[DFT-HSE06] ordered Si0.25Ge0.75 (P-4m2), +3.6% biaxial strain in the (001) plane, other dimensions held: calculated smallest direct gap = 0.634 eV
[PBE+D3(BJ)] PbHgI4 (R-3m): calculated smallest direct gap = 1.590 eV
[DFT-HSE06] ordered Hf0.5Ti0.5O2 (I-4m2), -1% uniaxial strain along [001]: calculated smallest direct gap = 3.996 eV
[DFT-PBEsol] ordered Sn0.5Si0.5O2 (C2), +2% uniaxial strain along [001]: calculated smallest direct gap = 2.978 eV
[HSE06@PBE] ordered KCl0.5Br0.5 (R-3m), +1.6% biaxial strain in the (0001) plane: calculated smallest direct gap = 5.584 eV
[DFT-r2SCAN] Sc2InN3 (Immm): calculated smallest direct gap = 2.082 eV
[revPBE] KPb2PCl2 (P-6m2), at 2 GPa: calculated smallest direct gap = 0.715 eV
[HSE06@PBE] Cs2InBiBrCl5 (I4mm): calculated smallest direct gap = 1.936 eV
[HSE06@PBE] zinc-blende ZnTe: calculated smallest direct gap = 1.898 eV; vs experiment: band gap 2.2 eV (cubic, 298 K)
[PBE+D3(BJ)] LiCaHSiO4 (P21): calculated smallest direct gap = 5.344 eV
[HSE06@PBE] InAl5P6 (Cm), on the lattice of GaAl5P6: calculated smallest direct gap = 2.655 eV
[DFT-HSE06] Be2BiI (P3m1): calculated smallest direct gap = 0.304 eV
[HSE06@PBE] Si2N2O (Cmc21), -1.2% biaxial strain in the (001) plane: calculated smallest direct gap = 6.700 eV
[HSE06@PBE] tetragonal ZrO2, -1% biaxial strain in the (001) plane: calculated smallest direct gap = 6.220 eV; vs experiment: ZrO2 (tetragonal, P42/nmc): smallest direct gap 5.87 eV (film, nanostructure, 5 nm layers in Al2O3 nanolaminate, Al2O3 absorption subtracted, optical transmission and reflection)
[DFT-PBEsol] GeSi2O6 (C2), -3% uniaxial strain along [100], other dimensions held: calculated smallest direct gap = 4.539 eV
[r2SCAN+rVV10] Ta2O5 (Cmmm), +2.4% uniaxial strain along [010]: calculated smallest direct gap = 3.351 eV; vs experiment: unstrained Ta2O5 (Amm2): band gap 4.0 eV (powder, diffuse reflectance)